At the PET-MAD-S 1.6 (machine-learned potential) level, half-Heusler YPdBi shows a shear modulus (VRH average) of 37.00 GPa, an E_VRH of 96.87 GPa, an elastic constant C11 of 123.9 GPa, an elastic constant C12 of 64.97 GPa, an elastic constant C44 of 43.09 GPa and a Voigt-Reuss-Hill Poisson ratio ν_VRH of 0.309.
As measured, Ge3N4 (γ, spinel, Fd-3m) has a shear modulus of 141 GPa (nanoindentation). At the DFT-r2SCAN level, Ge3N4 in I-43d shows a shear modulus (VRH average) of 112.0 GPa, an E_VRH of 284.5 GPa, an elastic constant C11 of 291.5 GPa, an elastic constant C12 of 163.9 GPa and an elastic constant C44 of 163.2 GPa.
According to MEAM (force field), Co5Cu in P-3m1 has a shear modulus (VRH average) of 78.58 GPa, an E_VRH of 207.7 GPa, an elastic constant C11 of 316.4 GPa, an elastic constant C12 of 142.6 GPa, an elastic constant C13 of 130.1 GPa and an elastic constant C33 of 309.7 GPa.
According to SevenNet-0 (machine-learned potential), Ni3AgIn2 in I4mm has a shear modulus (VRH average) of 20.12 GPa, an E_VRH of 56.88 GPa, an elastic constant C11 of 139.4 GPa, an elastic constant C12 of 81.69 GPa, an elastic constant C13 of 99.83 GPa and an elastic constant C33 of 145.6 GPa.
In experiments on SnS (Pnma), the shear modulus is 23.11 GPa (polycrystal, 97% dense, ultrasonic speeds), the Young's modulus is 39.6 GPa (ultrasonic pulse echo) and the Poisson's ratio is 0.37 (ultrasonic pulse echo). According to PET-OMAD-S (machine-learned potential), rock-salt SnS in Fm-3m has a shear modulus (VRH average) of 25.14 GPa, an E_VRH of 66.43 GPa, an elastic constant C11 of 150.2 GPa, an elastic constant C12 of 17.84 GPa, an elastic constant C44 of 11.36 GPa and a Voigt-Reuss-Hill Poisson ratio ν_VRH of 0.321.
At the PET-OMAD-S (machine-learned potential) level, Ti3NbSi4 in Pmmm shows a shear modulus (VRH average) of 52.06 GPa and an E_VRH of 138.9 GPa.
According to PET-OMat-S (machine-learned potential), SnSi11 in R3 (on the lattice of GeSi11) has a shear modulus (VRH average) of 54.39 GPa, an E_VRH of 136.7 GPa, an elastic constant C11 of 170.6 GPa, an elastic constant C12 of 62.54 GPa, an elastic constant C13 of 44.36 GPa and an elastic constant C33 of 200.1 GPa.
At the PET-OMAD-S (machine-learned potential) level, ZrSiC2 in R3m shows a shear modulus (VRH average) of 54.60 GPa, an E_VRH of 147.1 GPa, an elastic constant C11 of 271.8 GPa, an elastic constant C12 of 86.58 GPa, an elastic constant C13 of 102.1 GPa and an elastic constant C33 of 322.1 GPa.
At the MACE-MPA-0 (machine-learned potential) level, NbTa in Pm-3m shows a shear modulus (VRH average) of 20.14 GPa, an E_VRH of 58.17 GPa, an elastic constant C11 of 230.2 GPa, an elastic constant C12 of 145.7 GPa, an elastic constant C44 of 11.65 GPa and a Voigt-Reuss-Hill Poisson ratio ν_VRH of 0.444.
According to DFT-PBE, InAl2As3 in Cmc21 has a shear modulus (VRH average) of 33.60 GPa, an E_VRH of 85.13 GPa, a Voigt-Reuss-Hill Poisson ratio ν_VRH of 0.267, an estimated Vickers hardness (empirical correlation) of 5.074 GPa and a polycrystalline longitudinal elastic wave velocity vl of 4.955 km s⁻¹.
At the MACE-MPA-0 (machine-learned potential) level, PbSrSn2O6 in Fm-3m shows a shear modulus (VRH average) of 78.87 GPa, an E_VRH of 197.6 GPa, an elastic constant C11 of 250.7 GPa, an elastic constant C12 of 74.56 GPa, an elastic constant C44 of 73.29 GPa and a Voigt-Reuss-Hill Poisson ratio ν_VRH of 0.253.
At the MACE-MPA-0 (machine-learned potential) level, Cr3Fe3Sn2 in P-6m2 shows a shear modulus (VRH average) of 52.65 GPa, an E_VRH of 136.0 GPa, an elastic constant C11 of 209.7 GPa, an elastic constant C12 of 100.5 GPa, an elastic constant C13 of 45.02 GPa and an elastic constant C33 of 191.3 GPa.
According to PET-OMat-S (machine-learned potential), CsYCd8 in C2/m has a shear modulus (VRH average) of 8.28 GPa and an E_VRH of 21.37 GPa.
According to PET-MAD-S 1.6 (machine-learned potential), Al2PAs in R3m has a shear modulus (VRH average) of 43.39 GPa, an E_VRH of 108.7 GPa, an elastic constant C11 of 139.5 GPa, an elastic constant C12 of 44.29 GPa, an elastic constant C13 of 35.16 GPa and an elastic constant C33 of 149.5 GPa.
According to PET-OMat-S (machine-learned potential), ScPtSb in F-43m (on the lattice of ScNiSb) has a shear modulus (VRH average) of 71.15 GPa, an E_VRH of 191.8 GPa, an elastic constant C11 of 288.0 GPa, an elastic constant C12 of 171.1 GPa, an elastic constant C44 of 81.13 GPa and a Voigt-Reuss-Hill Poisson ratio ν_VRH of 0.348.
At the PET-OMat-S (machine-learned potential) level, Al3NAs2 in I-4m2 shows a shear modulus (VRH average) of 54.26 GPa, an E_VRH of 135.7 GPa, an elastic constant C11 of 179.2 GPa, an elastic constant C12 of 42.51 GPa, an elastic constant C13 of 65.85 GPa and an elastic constant C33 of 116.7 GPa.